Simulation summary

cubic perovskite potassium trifluoromagnesate
functional: RPBE
calculated band gap Eg: 6.69 eV

tetragonal ordered AlSb0.5As0.5 (No. 115)
functional: LDA
calculated band gap Eg: 0.64 eV

Pt (platinum), -0.8% uniaxial strain along [110]
functional: r²SCAN
calculated band gap Eg: 0.00 eV
expt.: unstrained Pt (Fm-3m): band gap 0 eV (a metal, no gap)

cubic C (carbon) (No. 227), at 6 GPa
functional: PBE+D3(BJ)
calculated band gap Eg: 4.55 eV
expt.: C (diamond, Fd-3m): band gap 5.47 eV (undoped)

YScInN3 (P3m1)
functional: WC
calculated band gap Eg: 1.12 eV

rhombohedral MgGeN2 (magnesium germanium nitride) (No. 166), +3% biaxial strain in the (0001) plane
functional: GLLB-SC
calculated band gap Eg: 3.50 eV
expt.: MgGeN2 (Pna21): band gap 4.28 eV (film, optical transmittance)

tetragonal Al1 In2 P3 (No. 119)
functional: HSE06@PBE
calculated band gap Eg: 2.12 eV

Li2ClF (P4/mmm)
functional: HSE06@PBE
calculated band gap Eg: 7.87 eV

PbFCl-type SrFBr
functional: HSE06@PBE
calculated band gap Eg: 6.40 eV

trigonal Rh1 Ru1 (No. 164)
functional: PBEsol
calculated band gap Eg: 0.00 eV

TiMoC (I-4m2), on the lattice of VMoC
functional: PBEsol
calculated band gap Eg: 0.00 eV

CuAu-ordered GaP0.5As0.5, +1.5% biaxial strain in the (001) plane
functional: GW (G₀W₀@PBE)
calculated band gap Eg: 1.62 eV
expt.: unstrained GaP0.5As0.5 (alloy, F-43m): band gap 2.0 eV (300 K)

hcp lanthanum metal, -1.5% biaxial strain in the (10-10) plane
functional: PBEsol+SOC
calculated band gap Eg: 0.00 eV
expt.: unstrained La (Fm-3m): band gap 0 eV (a metal, no gap)

cristobalite-type boron arsenate, at 9 GPa
functional: GW (G₀W₀@PBE)
calculated band gap Eg: 7.78 eV

Heusler TiNi2Ga (No. 225)
functional: LDA
calculated band gap Eg: 0.00 eV

Sr2InTaO6 (I4/m)
functional: r2SCAN+rVV10
calculated band gap Eg: 4.87 eV
expt.: Sr2InTaO6 (P21/c): band gap 3.84 eV (powder, diffuse reflectance)

B2NP (P3m1), +1.6% uniaxial strain along [1-100]
functional: GFN1-xTB (tight binding)
calculated band gap Eg: 0.91 eV

zinc blende boron monophosphide (No. 216), +1.5% biaxial strain in the (001) plane
functional: r²SCAN
calculated band gap Eg: 1.14 eV
expt.: unstrained BP (adamantine, F-43m): band gap 2.0 eV (300 K)

AlB2-type scandium diboride, +1.5% shear strain between [11-20] and [0001]
functional: PBE
calculated band gap Eg: 0.00 eV
expt.: unstrained ScB2 (P6/mmm): band gap 0 eV (a metal, no gap)

trigonal Al3 As1 Sb2 (No. 156), -1.5% uniaxial strain along [0001]
functional: HSE06@PBE
calculated band gap Eg: 1.06 eV

GaAl2P3 (I-4m2), +0.8% uniaxial strain along [001]
functional: PBE0@PBE
remark: doubtful: the k-mesh, or the interpolation on it, may be too coarse
calculated band gap Eg: 2.88 eV

trigonal Al1 B1 N1 P1 (No. 156)
functional: HSE06@PBE
calculated band gap Eg: 2.06 eV

cubic BAs (F-43m), at 12 GPa
functional: PBEsol
calculated band gap Eg: 1.02 eV
expt.: BAs (zincblende, F-43m) at ambient pressure: band gap 1.83 eV (single crystal, UV-Vis transmission)

Ga2Se3 (C2/m)
functional: PBEsol
calculated band gap Eg: 0.00 eV
expt.: Ga2Se3 (β, Cc): band gap 2.04 eV (77 K, indirect, electroabsorption)

CsCl-type cobalt monoaluminide, at 15 GPa
functional: vdW-DF-cx
calculated band gap Eg: 0.00 eV
expt.: CoAl (Pm-3m) at ambient pressure: band gap 0 eV (metallic, no gap)

cubic cadmium difluoride, at 10 GPa
functional: PBEsol
calculated band gap Eg: 3.14 eV
expt.: CdF2 (Fm-3m) at ambient pressure: band gap 8.0 eV (approximate)

tetragonal As1 Mg1 Na1 (No. 129), +2% biaxial strain in the (001) plane
functional: LDA
calculated band gap Eg: 1.02 eV

tetragonal Li1 N2 P1 (No. 122), +1% uniaxial strain along [100]
functional: r²SCAN
calculated band gap Eg: 4.39 eV

tetragonal ordered Ga0.25Al0.75N (No. 121), -3% biaxial strain in the (100) plane
functional: HSE06@PBE
calculated band gap Eg: 4.50 eV
expt.: Ga0.25Al0.75N (alloy, wurtzite, P63mc): band gap 5.25 eV (film, 300 K, deep-UV photoluminescence)

tetragonal ordered Cd0.75Mg0.25S (No. 115)
functional: PBEsol
calculated band gap Eg: 1.45 eV

tetragonal ordered CdS0.5Te0.5 (No. 115)
functional: HSE06
calculated band gap Eg: 1.39 eV

B2 YZn (No. 221), +1.5% uniaxial strain along [001]
functional: LDA
calculated band gap Eg: 0.00 eV
expt.: unstrained YZn (Pm-3m): band gap 0 eV (a metal, no gap)